Simulation summary

At the r2SCAN+rVV10 level, CuHg<sub>2</sub>GaSe<sub>4</sub> (No. 82) shows a calculated band gap of 0.00 eV.
At the DFT-HSE06 level, AuPS<sub>4</sub> (No. 2) shows a calculated band gap of 1.87 eV.
According to G0W0 with spin-orbit coupling, Ba<sub>2</sub>S<sub>3</sub> (No. 109) has a calculated band gap of 3.37 eV.
According to DD-RSH-CAM with spin-orbit coupling, chalcopyrite AGSe has a calculated band gap of 1.82 eV. Experiment gives it a band gap of 1.8 eV (powder, optical band gap).
At the DFT-HSE06 level, Ag<sub>2</sub>CdSiTe<sub>3</sub>S (No. 8) shows a calculated band gap of 1.13 eV.
At the PBE0 level, Zn<sub>7</sub>Hf<sub>8</sub>SbF<sub>48</sub> (No. 2) shows a calculated band gap of 3.14 eV.
At the DFT-HSE06 level, CaZnSi<sub>2</sub>O<sub>6</sub> clinopyroxene shows a calculated band gap of 6.18 eV.
According to DFT-HSE06, Ag<sub>2</sub>CuPSe<sub>4</sub> (No. 82) has a calculated band gap of 1.28 eV.